Task: estimate the rMS-RPBEl result for bismuth indium sulfide (Bi3InS6) [R3m, #160].
Answer: direction-averaged hole mass mh (harmonic mean) 0.970 m₀

Task: estimate the SevenNet-l3i5 (machine-learned potential) result for Sr4In6O12S [I-43m].
Answer: volume 23.2 A^3/atom

Task: estimate the MACE-MPA-0 (machine-learned potential) result for HgZn3Se2Te2 [R3m].
Answer: formation enthalpy -0.46 eV atom⁻¹

Q: What does PET-MAD-S 1.6+D3(BJ) (machine-learned potential) give for lithium tantalum oxide (Li7TaO6) [R3, #146] (+1% biaxial strain in the (10-10) plane)?
A: The volume is 9.1 A^3/atom.

Task: estimate the PET-OMAD-S+D3(BJ) (machine-learned potential) result for hafnium tungsten selenide (HfW2Se8) [P-3m1, #164] (remark: doubtful: it relaxed to a cell whose proportions differ from the given one's by over 8%).
Answer: C11 58.89 GPa, C12 67.13 GPa, C13 22.54 GPa, C33 30.82 GPa and C44 13.27 GPa

Q: What does PBEsol give for SmPt2Zn2 intermetallic [P4/mmm, #123] (+0.8% biaxial strain in the (110) plane)?
A: The length of lattice vector a is 4.071 Å, the cell parameter along the c axis is 5.665 Å, the crystal density is 11.87 g/cc, the average nearest-neighbor distance is 2.662 Å, the min. Pt–1NN distance is 2.543 Å and the longest Pt bond length in the first coordination shell is 2.618 Å.

Task: estimate the HSE06 result for lithium iron tin oxide (LiFeSn2O6) [R3, #146] (spins 120° spiral).
Answer: computed band gap Eg 3.64 eV

Task: estimate the GAM result for lead cobalt sulfide (PbCoS2) [P4/nmm, #129] (spins ferromagnetic) (remark: doubtful: it includes the strain energy of another functional's geometry).
Answer: formation enthalpy 0.05 eV atom⁻¹

Task: estimate the r2SCAN result for Zr2WRu3Si3 [Amm2].
Answer: formation enthalpy -0.75 eV atom⁻¹

Task: estimate the PBEsol+DMFT result for calcium copper iron germanide (CaCuFeGe2) [I-4m2, #119] (+2.4% biaxial strain in the (001) plane, other dimensions held) (remark: not the ground state).
Answer: largest local d moment surviving at long times in the paramagnet 1.662 Bohr magnetons and largest unscreened (instantaneous) d-shell local moment 2.223 Bohr magnetons

Q: What does MACE-MPA-0 (machine-learned potential) give for Co3NiGe4 [Pm]?
A: The volume is 13.4 A^3/atom.

Q: What does HSE06 give for Cd6S5Te [R3, #146] (+1% uniaxial strain along [1-100])?
A: The avg. transverse strain εT is -0.351 %.

Q: What does evGW0@r2SCAN give for C2BrNO [P-1, #2] (on the lattice of C2ClNO)?
A: The computed smallest valence-to-conduction band gap at the same k-point is 6.222 eV.

Q: What does SCAN give for lithium manganese chloride (Li2MnCl4) [I-4, #82] (remark: doubtful)?
A: The effective mass of electrons is 6.83 m₀.

Q: What does PBE0 give for Ga4SiC4 [P63mc, #186]?
A: The computed band gap Eg is 2.42 eV.

Q: What does r2SCAN give for Ti3MoC3N [R3m, #160] (-2.25% biaxial strain in the (10-10) plane) (remark: doubtful)?
A: The strain energy is 20.99 meV/atom.

Task: estimate the PBEsol+D3(BJ) result for InAl4P4As [I-4, #82] (remark: doubtful).
Answer: effective mass of electrons 0.32 m₀

Q: What does MACE-MPA-0 (machine-learned potential) give for VWMoMn intermetallic [P42/mmc, #131]?
A: The volume is 14.3 A^3/atom.

Q: What does PBEsol give for Ag4TeSe2 [P1] (+1% uniaxial strain along [100])?
A: The length of lattice vector a is 6.003 Å, the cell length b is 6.601 Å, the cell parameter along the c axis is 8.775 Å, the crystal density is 7.650 g/cc, the average nearest-neighbor distance is 2.585 Å and the min. Te–1NN distance is 2.672 Å.

Q: What does MACE-MPA-0 (machine-learned potential) give for LaY2RhPd2Ge3 [Amm2, #38]?
A: The lowest zone-center optical phonon frequency (negative if imaginary) is 80.18 cm⁻¹.

Task: estimate the MS-B86bl result for Ta3NbCo8Ga4 intermetallic [Pm-3m, #221] (spins alternating (001) planes).
Answer: maximum atom-resolved spin moment 0.492 Bohr magnetons

Q: What does MACE-MPA-0 (machine-learned potential) give for chromium titanium zirconium nitride (Cr2TiZr2N5) [R3m, #160]?
A: The lowest zone-center optical phonon frequency (negative if imaginary) is 85.44 cm⁻¹.

Task: estimate the HISS result for C18H10I2N2 [P21/c, #14].
Answer: computed smallest valence-to-conduction band gap at the same k-point 3.201 eV and direction-averaged hole mass mh (harmonic mean) 2.287 m₀

Q: What does HSE06 give for HfAuMn intermetallic [I4mm, #107] (on the lattice of HfPdMn)?
A: The density of states N(E) averaged over approximately EF ± 0.4 eV is 0.359 states/eV per atom and the maximum atom-resolved spin moment is 4.108 Bohr magnetons.

Q: What does HSE06+D3(BJ) give for Ti3SSe3Te2 [P3m1, #156] (remark: doubtful: it includes the strain energy of another functional's geometry)?
A: The formation enthalpy is -1.16 eV atom⁻¹.

Task: estimate the r2SCAN result for LaBiGeN2O2 [P3m1, #156].
Answer: volume 17.9 A^3/atom

Experiment gives ZnSe (P63mc) a volume of 22.39 Å³/atom (diffraction).
Task: estimate the SOGGA11 result for wurtzite zinc selenide [P63mc, #186].
Answer: volume 24.1 A^3/atom

Task: estimate the PET-OMat-S (machine-learned potential) result for CoNi5 intermetallic [P-62m, #189] (remark: without LO-TO splitting).
Answer: highest Γ-point phonon frequency 291 cm⁻¹

Q: What does PBEsol+D3 give for SbS [P-3m1, #164] (-0.5% biaxial strain in the (0001) plane) (remark: doubtful: it relaxed to a cell whose proportions differ from the given one's by over 8%)?
A: The strain energy is 0.374 meV/atom and the mean biaxial stress (tension positive) is -0.502 GPa.

Task: estimate the r2SCAN result for MgAg2SnTe3Se [Cm, #8] (Cm order with 50% unlike pairs).
Answer: volume 31.9 A^3/atom

Task: estimate the r2SCAN result for Lu9ZnGa2 [Cmmm].
Answer: Debye temperature from elastic constants 224.2 K

Q: What does r2SCAN give for strontium titanium oxide (Sr3Ti2O7) [Imm2, #44] (on the lattice of Ca3Ti2O7)?
A: The computed smallest valence-to-conduction band gap at the same k-point is 2.650 eV.